formula  space group  case  theory  result  observed
AgCu2Al  F-43m, No. 216  -  PET-OMat-S (machine-learned potential)  lowest optical-branch frequency at the BZ center (negative for an imaginary mode) 130.1 cm^-1  -
InGa4P5  I-4m2, No. 119  -  GFN1-xTB (tight binding)  lowest optical-branch frequency at the BZ center (negative for an imaginary mode) 57.23 cm^-1  -
aragonite-type lanthanum orthoborate  -  at 3 gigapascals  SevenNet-0 (machine-learned potential)  lowest optical-branch frequency at the BZ center (negative for an imaginary mode) 91.01 cm^-1  -
InAlSe3  P63/mmc  -  PBEsol  lowest optical-branch frequency at the BZ center (negative for an imaginary mode) -86.43 cm^-1  -
SnGeSe4  Cmmm, No. 65  -  MACE-MPA-0 (machine-learned potential)  lowest optical-branch frequency at the BZ center (negative for an imaginary mode) -57.99 cm^-1  -
β-Si3N4  P63/m  +1.6% biaxial strain in the (0001) plane, other dimensions held  PBEsol  lowest optical-branch frequency at the BZ center (negative for an imaginary mode) 182.9 cm^-1; average high-frequency dielectric constant 4.358  unstrained Si3N4 (P63/m): electronic permittivity 4
tungsten disulphide  -  isolated sheet, uniaxial ΔL/L_0 = +1% along the in-plane direction orthogonal to a shortest lattice vector  PBEsol  lowest optical-branch frequency at the BZ center (negative for an imaginary mode) 293.4 cm^-1  -
ScTaO4  P-4m2  -  PBEsol  lowest optical-branch frequency at the BZ center (negative for an imaginary mode) -125.1 cm^-1; average high-frequency dielectric constant 6.126; n_avg (long-wavelength limit, mean over directions) 2.475; optical birefringence (extraordinary minus ordinary) -0.283  -
Sn3Zn2O5  I4/mmm  -  PBEsol  lowest optical-branch frequency at the BZ center (negative for an imaginary mode) -367.3 cm^-1  -
Hg2SSe  P3m1, No. 156  +2% axial strain in the [0001] direction  Stillinger-Weber (force field)  lowest optical-branch frequency at the BZ center (negative for an imaginary mode) 49.98 cm^-1  -
indium(II) telluride  I4/mcm, No. 140  biaxial ε_∥ = +1%, (001) plane  LDA  lowest optical-branch frequency at the BZ center (negative for an imaginary mode) -36.78 cm^-1  -
LuGa3O6  R3, No. 146  -  PBE  lowest optical-branch frequency at the BZ center (negative for an imaginary mode) 124.9 cm^-1  -
Mg6S2Se3Te  P3m1, No. 156  -  PET-OMAD-S+D3(BJ) (machine-learned potential)  lowest optical-branch frequency at the BZ center (negative for an imaginary mode) 24.47 cm^-1  -
CuGaW2O8  P2, No. 3  -  PET-MAD-S 1.6 (machine-learned potential)  lowest optical-branch frequency at the BZ center (negative for an imaginary mode) 90.18 cm^-1  -
PdPt  P4/mmm, No. 123  with the lattice vectors of NiPt  CHGNet 0.3.0 (machine-learned potential)  lowest optical-branch frequency at the BZ center (negative for an imaginary mode) 175.4 cm^-1  -
Mn2Fe3Co3  Pmm2, No. 25  -  MACE-MPA-0 (machine-learned potential)  lowest optical-branch frequency at the BZ center (negative for an imaginary mode) 74.20 cm^-1  -
Pt3Te2  -  isolated sheet, in-plane ε_xx = ε_yy = +2%  PET-OMat-S (machine-learned potential)  lowest optical-branch frequency at the BZ center (negative for an imaginary mode) -43.46 cm^-1  -
MoSn2  P6222, No. 180  biaxial ε_∥ = -1.6%, (0001) plane  PBEsol  lowest optical-branch frequency at the BZ center (negative for an imaginary mode) 87.47 cm^-1  -
Ba2ZrNbO6  P4/mmm  -  SevenNet-l3i5 (machine-learned potential)  lowest optical-branch frequency at the BZ center (negative for an imaginary mode) 72.49 cm^-1  -
boron nitride  P-6m2, No. 187  biaxial ε_∥ = -0.8%, (0001) plane  GFN1-xTB (tight binding)  lowest optical-branch frequency at the BZ center (negative for an imaginary mode) 10.59 cm^-1  -
silver monoxide  P42/mmc, No. 131  biaxial ε_∥ = +0.75%, (001) plane  LDA  lowest optical-branch frequency at the BZ center (negative for an imaginary mode) 117.7 cm^-1  -
PbTiO2Se  P4/mmm, No. 123  -  MACE-MPA-0 (machine-learned potential)  lowest optical-branch frequency at the BZ center (negative for an imaginary mode) -358.5 cm^-1  -
hcp elemental tin  P63/mmc, No. 194  at 1.5 gigapascals  GFN1-xTB (tight binding)  lowest optical-branch frequency at the BZ center (negative for an imaginary mode) 92.91 cm^-1  -
AlBN2  R3m  -1% biaxial strain in the (0001) plane  SevenNet-l3i5 (machine-learned potential)  lowest optical-branch frequency at the BZ center (negative for an imaginary mode) 279.1 cm^-1  -